[r2SCAN] AlCo7La12 (R-3): theoretical bandgap energy = 0.00 eV
[r²SCAN+U] SrLaNiTaO6 (F-43m): first-neighbor distance r(Ta–O) = 1.96 Å, first-neighbor distance r(Ni–O) = 2.01 Å, first-neighbor distance r(La–O) = 2.81 Å, first-neighbor distance r(Sr–O) = 2.81 Å
[r2SCAN] Au6MnGe (I4/mmm): Mn-site Vzz = -1.78 ×10²¹ V/m², asymmetry parameter of the electric field gradient at Mn = 0.00, absolute value of eQV_zz/h at the manganese nucleus = 14.2 MHz, highest nuclear quadrupole resonance frequency of manganese = 4.27 MHz, Ge-site Vzz = -2.72 ×10²¹ V/m², asymmetry parameter of the electric field gradient at Ge = 0.00
[r²SCAN+U] FeGaB2O6 (R-3): ΔHf = -2.31 eV atom⁻¹
[r2SCAN] Sn2Cu4Sc3 (P-62m): plasma energy = 3.84 eV, vF,rms = 4.11 ×10⁵ m/s, ρ·λ = 14.2 ×10⁻¹⁶ Ω m², plasma frequency along the direction where it is lowest = 3.49 eV, Drude plasma energy (maximum over directions) = 4.45 eV, ρλ along the most favorable axis = 10.5 ×10⁻¹⁶ Ω m²
[r2SCAN] YbPuB2O6 (R-3): ΔHf = -3.14 eV atom⁻¹
[r2SCAN] BaPdGaSn (R3m): Ga 4p PDOS per atom integrated over occupied states = 2.4, occupied Ga 4p band center relative to the Fermi level = -2.47 eV, Sn 5s PDOS per atom integrated over occupied states = 1.5, occupied Sn 5s band center relative to the Fermi level = -7.04 eV, Sn 5p PDOS per atom integrated over occupied states = 2.9, occupied Sn 5p band center relative to the Fermi level = -2.36 eV
[r2SCAN] CsVO5Se (P21): mean Bader charge on cesium atoms = 0.92 e, mean Bader charge on vanadium atoms = 2.24 e, mean Bader charge on selenium atoms = 2.11 e, mean Bader charge on oxygen atoms = -1.05 e
[r2SCAN] Mn6ZrGe6 (P6/mmm): maximum spin moment within an atomic sphere = 2.44 μB, total energy of the lowest non-AM ordering minus that of the lowest AM ordering = -204 meV per magnetic atom [observed: ordered moment 2.15 μB (for Mn, 2 K, neutron powder diffraction)]
[r2SCAN] V2RhSe4 (C2/m): atomic volume = 18.7 Å³/atom
[r²SCAN shifted to the HSE06 gap] Pt2BaS3 (P41212): theoretical absorption onset relative to the band gap = 0.34 eV, absorption threshold for vertical transitions at α = 10 μm⁻¹ = 2.94 eV, α_dir(589 nm) = 0.00 per μm, ideal PCE at 0.5 μm absorber thickness (direct transitions only) = 12.1 %
[r2SCAN] Ir2Ni3Fe2 (C2/m): ΔHf = -0.06 eV atom⁻¹
[r²SCAN+U+rVV10 shifted to the HSE06 gap] VHfI6 (P-31m): theoretical absorption onset relative to the band gap = 0.03 eV, absorption threshold for vertical transitions at α = 10 μm⁻¹ = 2.58 eV, α_dir(589 nm) = 0.00 per μm, ideal PCE at 0.5 μm absorber thickness (direct transitions only) = 11.4 %
[r²SCAN+rVV10] MgSr2SbAs (Cmc21): conduction-band effective mass along a = 0.16 m0, electron effective mass along the c axis = 0.77 m0, me* along b = 1.2 m0
[r2SCAN] CaScPt2 (P4/mmm): Ca-site Vzz = -1.52 ×10²¹ V/m², asymmetry parameter of the electric field gradient at Ca = 0.00, absolute value of eQV_zz/h at the calcium nucleus = 1.49 MHz, highest nuclear quadrupole resonance frequency of calcium = 0.320 MHz, Sc-site Vzz = 0.91 ×10²¹ V/m², asymmetry parameter of the electric field gradient at Sc = 0.00
[r2SCAN] Al2PtPd2 (Cmc21): absorptive part of the interband relative permittivity at 3 eV = 10, absorptive part of the interband relative permittivity at 5 eV = 6.0